{"compound": "C54 titanium disilicide", "space_group": "Fddd, No. 70", "system": "iridium incorporated on the silicon sublattice, site fraction 1/24", "method": "PBEsol", "density of states within about 0.4 eV of the Fermi energy [states/eV per atom]": 0.434}
{"compound": "FeNiAl₂", "space_group": "P4/mmm, No. 123", "method": "HISS", "density of states within about 0.4 eV of the Fermi energy [states/eV per atom]": 0.226}
{"compound": "Au₇ZnIn₂Sb₂", "space_group": "Fmmm, No. 69", "method": "optB88-vdW", "density of states within about 0.4 eV of the Fermi energy [states/eV per atom]": 0.371}
{"compound": "zinc-blende ScN", "space_group": "F-43m", "method": "LDA", "atomic volume [Å3/atom]": 13.8, "expt.": "ScN (Fm-3m): volume = 10.94 Å³/atom (diffraction)"}
{"compound": "Mg₂HfCu₉", "space_group": "R3̄m, No. 166", "system": "cobalt incorporated on the copper sublattice (site 1 of 3), site fraction 1/36", "method": "SevenNet-l3i5 (machine-learned potential)", "substitutional energy [eV]": 0.40}
{"compound": "ScHfIrCo", "space_group": "F-43m", "system": "neutral Ir-on-Hf antisite, 32-atom cell, from the pure elements", "method": "MACE-MPA-0 (machine-learned potential)", "E_form [eV]": 1.78}
{"compound": "PtPd5Ag4", "space_group": "P4/mmm", "system": "(110) surface, 7.9 Å film", "method": "r2SCAN", "work function φ [eV]": 4.82}
{"compound": "RuNiGaAl", "space_group": "Pmmm, No. 47", "method": "LDA", "remark": "doubtful: it includes the strain energy of another functional's geometry", "enthalpy of formation [eV atom⁻¹]": -0.57}
{"compound": "IrNi₄(101) surface", "space_group": "I4/m, No. 87", "system": "9.0 Å thick film", "method": "r2SCAN", "density of states within about 0.2 eV of the Fermi energy [states/eV per atom]": 1.134, "spin polarization near the Fermi level [%]": -58.80, "max. atomic spin moment ms [μ_B]": 0.917}
{"compound": "Na₂SrSnI₆", "space_group": "R3, No. 146", "system": "selenium incorporated on the iodine sublattice (site 1 of 2), site fraction 1/18", "method": "r²SCAN+D3(BJ)", "net spin magnetisation per cell [μ_B]": 1, "max. atomic spin moment ms [μ_B]": 0.200}
{"compound": "Ga2S2Te", "space_group": "I41md", "method": "r2SCAN", "a [Å]": 7.140, "cell length c [Å]": 10.23}
{"compound": "LaYRu₂Zn", "space_group": "Cm, No. 8", "system": "hafnium incorporated on the yttrium sublattice, site fraction 1/6", "method": "MACE-MPA-0 (machine-learned potential)", "substitutional energy [eV]": 0.16}
{"compound": "Sr₂Au₃Ga", "space_group": "Pmm2, No. 25", "system": "aluminum incorporated on the gallium sublattice, site fraction 1/4", "method": "PET-OMat-S (machine-learned potential)", "substitutional energy [eV]": 0.12}
{"compound": "TiTaNb₂Co₈", "space_group": "P3m1, No. 156", "system": "iron incorporated on the cobalt sublattice (site 4 of 4), site fraction 1/24", "method": "r2SCAN", "remark": "doubtful", "substitutional energy [eV]": 0.02}
{"compound": "PdAu₂Sn₆(100) surface", "space_group": "C2/m, No. 12", "system": "10.1 Å thick film", "method": "r2SCAN", "⟨dNN⟩ [Å]": 2.760, "distance between the top and bottom atomic planes of the slab [Å]": 9.572, "minimum interatomic distance [Å]": 2.677}
{"compound": "L12 Ni3Fe", "space_group": "Pm-3m", "system": "In substituting for Ni, 1 in 24", "method": "r2SCAN", "remark": "doubtful", "net spin magnetisation per cell [μ_B]": 40.58}